Calculated properties

## rock-salt AgBr (space group Fm-3m), +0.5% biaxial strain in the (111) plane
PET-MAD-S 1.6+D3(BJ) (machine-learned potential) results
lowest optical phonon frequency at Γ (imaginary shown as negative): 82.69 cm-1

## ordered Zr0.5Ti0.5Ta2Si6 (space group P2, no. 3)
r2SCAN meta-GGA results
density of states within about 0.4 eV of the Fermi energy: 0.241 states/eV per atom

## HTT NiLa2O4
DFT (PBE) results
density of states within about 0.2 eV of the Fermi energy: 0.408 states/eV per atom
spin polarization near the Fermi level: -64.38 %
max. atomic spin moment m_s: 0.624 μB
observed: NiLa2O4 (phase not stated): ordered moment = 1.68 μB (for Ni, neutron diffraction)

## calcium digermanide (CaGe2) (space group I4/mmm, no. 139)
DFT (PBEsol) results
ρ: 4.811 g cm⁻³
nearest-neighbor distance averaged over all atoms: 2.819 Å
cell length a: 3.526 Å
c-axis lattice parameter: 10.29 Å
shortest distance between calcium and a neighbouring atom: 3.078 Å

## GeWO5 (space group I4mm, no. 107)
MACE-MPA-0 (machine-learned potential) results
lowest optical phonon frequency at Γ (imaginary shown as negative): -165.4 cm-1

## ordered Hf0.75Zr0.25O2 (space group Cmmm, no. 65)
PBE0@PBE results
calculated electronic band gap: 6.18 eV

## hexagonal lithium antimonide (space group P6_3/mmc, no. 194)
DFT (PBEsol) results
average volume per atom: 19.5 Å^3/atom
observed: volume = 19.88 Å³/atom (diffraction)

## YSc5N6 (space group P2/m, no. 10)
DFT (PBEsol) results
average volume per atom: 11.7 Å^3/atom

## ordered Mg0.5Cd0.5Te (space group P3m1, no. 156)
DFT (PBEsol) results
calculated lowest direct bandgap: 1.396 eV

## FeNiO3 (space group R32, no. 155)
DFT (PBE) results
total magnetic moment per atom: 0.00 Bohr magnetons per atom

## Cd3Se2Te (space group Cmc2_1, no. 36), (010) in-plane biaxial strain of +1%
DFT (PBEsol) results
average volume per atom: 30.5 Å^3/atom

## h-scandium nitride (space group P6_3/mmc, no. 194)
DFT (PBE) results
remark: without LO-TO splitting
highest Γ-point phonon frequency: 496 cm-1
observed: ScN (Fm-3m): highest zone-centre phonon = 340.7 cm⁻¹ (film, spectroscopic ellipsometry)

## Sn2PbO3 (space group P4/nmm, no. 129), uniaxially strained by +1.5% along [001]
PBE0@PBE results
calculated electronic band gap: 1.56 eV

## Mg2SSe (space group R-3m)
GW (G₀W₀@PBE) results
calculated electronic band gap: 3.27 eV

## ordered FeGe0.25Si0.75 (space group R3, no. 146), under biaxial strain of +3% in the (0001) plane, other dimensions fixed
DFT (PBE) results
nearest-neighbor distance averaged over all atoms: 2.330 Å
minimum distance from Si to its nearest neighbors: 2.327 Å
maximum distance from Si to its first-shell neighbors: 2.880 Å

## cubic strontium stannate (space group Pm-3m, no. 221), under an applied pressure of 4 GPa
DFT (PBEsol) results
m_e*: 0.21 mₑ

## Ni2CoFe (space group Pmm2, no. 25)
DFT (PBEsol) results
average volume per atom: 10.6 Å^3/atom

## Cs2GeCl3I3 (space group R3m, no. 160)
DFT (PBE) results
calculated electronic band gap: 0.47 eV

## Ni2PdFe3 (space group C2/m, no. 12)
DFT (PBEsol) results
total magnetic moment per atom: 1.57 Bohr magnetons per atom

## VCoN2 (space group R-3m, no. 166)
MACE-MPA-0 (machine-learned potential) results
C44: 59.36 GPa
isotropic Poisson ratio (VRH): 0.404
longitudinal wave velocity of the polycrystalline aggregate: 5.984 km s⁻¹
v_t (polycrystal): 2.399 km s⁻¹
θ_D from elastic constants: 400.4 K

## AlCu2Ni (space group F-43m, no. 216)
WC results
lowest optical phonon frequency at Γ (imaginary shown as negative): 191.3 cm-1

## ordered GaSe0.5S0.5 (space group R3m, no. 160), +3.38% [1-100]/[0001] shear strain
LDA (VWN) results
calculated lowest direct bandgap: 0.908 eV

## ReHfS3Se (space group P3m1, no. 156), fixed MoReS3Se cell
PBE+D3(BJ) results
density of states within about 0.2 eV of the Fermi energy: 0.837 states/eV per atom

## SnRbCsI6 (space group F-43m, no. 216), uniaxially strained by +0.75% along [111]
HSE06 hybrid DFT results
calculated electronic band gap: 0.71 eV